crystal, symmetry, system, functional, remark, result, measured
InMnGaH6, P312, -, TASK, -, highest spin moment of any atom 1.726 μ_B, -
PbMgS2, P3m1, external pressure of 4 GPa, WC, -, calculated band gap 0.93 eV, -
Zn4Sn2Te3Se3, C2/m, -, PET-OMat-S (machine-learned potential), without LO-TO splitting, maximum zone-center phonon frequency (no LO-TO splitting) 209 1/cm, -
Zr2MoGe2, P4/mbm, +3% (100) biaxial strain, r²SCAN, -, E(ε) − E(0) 20.84 meV per atom; average in-plane stress (tensile positive) 6.643 GPa, -
NaSrSb, P63/mmc, -0.5% uniaxial strain along [1-100], AM05, -, E(ε) − E(0) 0.064 meV per atom; stress along the uniaxial loading direction (positive for tension) -0.095 GPa, -
AgAu5In4Sb4, P-1, external pressure of 3 GPa, GGA-PBEsol, -, cell volume per atom 22.6 Å3/atom, -
zinc-blende HgTe, -, -2% (110) biaxial strain, DFT-LDA, -, cell volume per atom 33.0 Å3/atom, unstrained HgTe (F-43m): volume = 33.50 Å³/atom (diffraction)
Mn2FeGa, P4/mmm, -, MS-B86bl, -, net spin moment 1.74 μB/atom, "Mn2FeGa (tetragonal Heusler (D0_22-type), I4/mmm): saturation moment per atom = 0.1775 μB (5 K, magnetometry)"
Sc4ZrFe5, P4/mmm, external pressure of 6 GPa, HSEsol, doubtful, net spin moment 0.84 μB/atom, -
ScTaO4, Cmmm, "+2% uniaxial strain along [010], other dimensions held", GGA-PBEsol, -, lowest zone-centre optic mode frequency (negative when imaginary) -42.75 1/cm; mean clamped-ion dielectric constant 5.313; zero-frequency electronic refractive index (directional average) 2.305, -
Cd4S3, R-3m, -, r²SCAN, -, enthalpy of formation -0.54 eV per atom, -
Mg2ScNi9, R-3m, -1% (0001) biaxial strain, GAM, -, DOS within ~0.4 eV of EF 1.015 states/eV per atom; spin polarisation near the Fermi level -38.22 %; highest spin moment of any atom 0.354 μ_B, -
YSc3Sb3Te, Imma, -, GGA-PBEsol, -, DOS within ~0.4 eV of EF 0.353 states/eV per atom; energy difference ΔE with respect to the Amm2 ordered configuration 14.97 meV per atom, -
CsTaF6, R-3m, keeping the RbTaF6 lattice, HSE06+BSE, -, median of the optical transition energies 12.55 eV, -
SrO2, Pa-3, -, TM, -, enthalpy of formation -1.93 eV per atom, SrO2 (I4/mmm): formation enthalpy = -640 kJ/mol (298 K)
GdHgGa, P63/mmc, -, SevenNet-l3i5 (machine-learned potential), -, lowest zone-centre optic mode frequency (negative when imaginary) -74.33 1/cm, -